First-principles data

Task: estimate the PBEsol+D4 result for GaBN2 (P-4m2, tetragonal).
Answer: maximum zone-centre vibrational frequency of the computational cell 943.0 cm-1

Q: What does LDA give for TiCd2 (P4/nmm, tetragonal) (fixed TiAg2 cell)?
A: The density of states N(E) averaged over approximately EF ± 0.2 eV is 0.580 states/eV per atom.

Task: estimate the PBE0 result for Sn3Ge3Se2Te4 (Cm, monoclinic) (under 6 GPa pressure).
Answer: computed minimum direct band gap 0.564 eV

Task: estimate the HSE06 result for GaAl2InPAs3 (Pm, monoclinic).
Answer: density ρ 4.360 g/cc, nearest-neighbor distance averaged over all atoms 2.441 angstrom, lattice parameter along the a axis 5.733 angstrom, lattice parameter b 4.047 angstrom, c 8.114 angstrom and conventional unit-cell parameter β 90.14 degrees

Task: estimate the MACE-MPA-0 (machine-learned potential) result for BaLaAgS3 (Cmcm, orthorhombic) (under uniaxial strain of -3% in the [001] direction) (remark: without LO-TO splitting).
Answer: ω_max(Γ) 277 cm-1

Q: What does r2SCAN give for Pd2Ni4ZnCd5 (I4/mmm)?
A: The computed E_gap is 0.00 eV.

Task: estimate the r2SCAN result for Mo2TiSi3 (Amm2, orthorhombic) (under uniaxial strain of -1.5% in the [010] direction).
Answer: lattice parameter along the a axis 4.560 angstrom, lattice parameter b 4.502 angstrom, c 8.227 angstrom, density ρ 6.371 g/cc, nearest-neighbor distance averaged over all atoms 2.605 angstrom and smallest first-neighbour distance of molybdenum 2.557 angstrom

Q: What does HSE06 give for CdTiSeO6 (P312, trigonal)?
A: The E_form is -1.56 eV atom⁻¹.

Q: What does TM give for Hf2TiNbN4 (P2/m)?
A: The cell volume per atom is 10.8 Å3/atom.

Q: What does PBEsol give for GeCO2Cl (C2/m, monoclinic)?
A: The min. optical phonon freq. at Γ (imag. as negative) is 44.97 cm-1, the average high-frequency dielectric constant is 3.565 and the directionally averaged long-wavelength refractive index is 1.888.

Q: What does DD-RSH-CAM give for AgCd2AlS4 (I-42m)?
A: The computed minimum direct band gap is 3.104 eV.

Q: What does HSE06 give for Co3Cd2B2 (Cmmm, orthorhombic)?
A: The cell volume per atom is 12.2 Å3/atom.

Q: What does PET-OMat-S (machine-learned potential) give for Hf2MnPd (Fm-3m)?
A: The E_form is -0.39 eV atom⁻¹.

Q: What does optB86b-vdW give for lanthanum trialuminide (LaAl3) (R-3m, rhombohedral)?
A: The density of states N(E) averaged over approximately EF ± 0.4 eV is 0.569 states/eV per atom and the energy relative to the P63/mmc phase is 56.12 meV/atom.

Task: estimate the PBEsol result for VTiGe (P-62m, hexagonal).
Answer: density of states N(E) averaged over approximately EF ± 0.2 eV 0.842 states/eV per atom, modulus of rigidity (Hill average) 65.90 GPa, aggregate Young's modulus Y (VRH) 173.7 GPa, c11 243.5 GPa, c12 130.4 GPa and c13 116.6 GPa

Q: What does PBEsol give for MgScPtAu (F-43m)?
A: The density of states N(E) averaged over approximately EF ± 0.2 eV is 0.486 states/eV per atom, the mean magnitude of the group velocity on the Fermi surface is 8.147 10⁵ m/s, the modulus of rigidity (Hill average) is 39.70 GPa, the aggregate Young's modulus Y (VRH) is 107.6 GPa, the c11 is 152.8 GPa and the c12 is 109.4 GPa.

Q: What does r2SCAN give for Y2AgGe (Amm2, orthorhombic)?
A: The E_form is -0.68 eV atom⁻¹.

Q: What does PBEsol give for K2NaYI6 (R3, rhombohedral)?
A: The static k value is 7.3.

Q: What does r2SCAN+D3(BJ)-ATM give for potassium hexafluoroaurate(V) (KAuF6) (R-3, rhombohedral)?
A: The cell volume per atom is 14.3 Å3/atom.
Measurements on KAuF6 (R-3m) find a volume of 14.83 Å³/atom (diffraction).

Task: estimate the r2SCAN result for Na2H4O2BrI (Pmm2, orthorhombic).
Answer: cell volume per atom 17.4 Å3/atom

Task: estimate the SevenNet-0 (machine-learned potential) result for TlSiO3 (P-31m) (remark: without LO-TO splitting).
Answer: ω_max(Γ) 722 cm-1

Task: estimate the r2SCAN result for Cs2AcLaSe3S (Pm) (remark: doubtful).
Answer: electron band mass 0.58 m_e

Q: What does HISS give for cadmium(II) selenide (CdSe) (Cmc2_1, orthorhombic)?
A: The computed E_gap is 1.96 eV.
As measured, CdSe (P63mc) has a band gap of 1.7 eV (bulk).

Task: estimate the r2SCAN-L result for MoNb2CN2 (I4/mmm, tetragonal).
Answer: density of states N(E) averaged over approximately EF ± 0.2 eV 0.570 states/eV per atom